NaNO2 (Imm2); MACE-MPA-0+D3(BJ) (machine-learned potential); volume: 13 Å3/atom; vs measured: volume = 13.83 Å³/atom (diffraction)
Si3CGe2 (Imm2, no. 44), uniaxially strained by -1% along [010]; GFN1-xTB (tight binding); volume: 18 Å3/atom
GeSiO4 (P-3m1); DFT-PBE; volume: 19 Å3/atom
ZrTi3O8 (Cm), at 10 GPa; rigid-ion Morse (force field); volume: 12 Å3/atom
silicon diselenide (P-3m1, no. 164); PBEsol+D3; volume: 21 Å3/atom; vs measured: SiSe2 (Ibam): volume = 28.25 Å³/atom (diffraction)
CuAgN2O4 (Cm, no. 8); DFT-PBE; volume: 16 Å3/atom
ordered Hf0.125Ti0.875Si (Pm, no. 6); PET-OMat-S (machine-learned potential); volume: 15 Å3/atom
Sn2SiGe3 (P3m1); GFN1-xTB (tight binding); volume: 27 Å3/atom
ordered W0.5Mo0.5O3 (P4/mmm, no. 123), at 9 GPa; DFT-PBE; volume: 13 Å3/atom
Ta2NbMoP4 (P3m1); DFT-PBEsol; volume: 15 Å3/atom
Pt3NiGeSi3 (Pm), at 16 GPa; optB88-vdW; volume: 14 Å3/atom
BeV2In2 (Cmce, no. 64); DFT-PBE; volume: 17 Å3/atom
gold(I) chloride (P6_3mc, no. 186); DFT-PBEsol; volume: 22 Å3/atom
TaMo2ReS8 (P2/m), at 1.5 GPa; DFT (LDA); volume: 16 Å3/atom
V6Cu2CO (P4/mmm, no. 123); PET-OMAD-S (machine-learned potential); volume: 12 Å3/atom
Tl2SiBrI5 (I4mm, no. 107); DFT (LDA); volume: 32 Å3/atom
LiIrGa2 (Fm-3m, no. 225); SevenNet-0 (machine-learned potential); volume: 14 Å3/atom; vs measured: volume = 13.53 Å³/atom (diffraction)
wurtzite gallium arsenide; WC; volume: 23 Å3/atom; vs measured: GaAs (F-43m): volume = 22.59 Å³/atom (diffraction)
Sb2PCl (P3m1, no. 156), at 3 GPa; DFT-PBEsol; volume: 23 Å3/atom
Fe2Co3PtNi6 (Pm, no. 6), under biaxial strain of -1% in the (010) plane; EAM (force field); volume: 11 Å3/atom
Sc3BSn (Pm-3m, no. 221); PET-OMat-S (machine-learned potential); volume: 20 Å3/atom; vs measured: volume = 19.10 Å³/atom (diffraction)
BiScAl2O6 (R3, no. 146); DFT-PBEsol; volume: 10 Å3/atom
InGaPSb (R3m, no. 160); PET-OMat-S (machine-learned potential); volume: 28 Å3/atom
NbPt3S6Se2 (P2/m, no. 10), at 4 GPa; PBE+D3(BJ); volume: 17 Å3/atom
ordered W0.5Mo0.5N (P3m1, no. 156), P3m1 site ordering, fraction of unlike pairs = 6%; DFT (LDA); volume: 10 Å3/atom
Fe2CoNi (P4/mmm, no. 123), at 2.5 GPa; SevenNet-0 (machine-learned potential); volume: 11 Å3/atom
Al3NO3 (R-3m); PET-OMat-S+D3(BJ) (machine-learned potential); volume: 9 Å3/atom
lithium indium tungstate (C2/c, no. 15); PET-OMat-S (machine-learned potential); volume: 12 Å3/atom; vs measured: volume = 11.47 Å³/atom (293 K, diffraction)
AgRu (P-6m2, no. 187); DFT-PBE; volume: 16 Å3/atom
Be3MnAu3Li (R3); PET-OMat-S (machine-learned potential); volume: 13 Å3/atom
4H-silicon carbide; vdW-DF-C09; volume: 11 Å3/atom; vs measured: SiC (R3m): volume = 10.36 Å³/atom (diffraction)
corundum-type indium(III) oxide, under biaxial strain of -1% in the (0001) plane; PET-OMat-S+D3(BJ) (machine-learned potential); volume: 13 Å3/atom; vs measured: unstrained In2O3 (R-3c): volume = 12.61 Å³/atom (diffraction)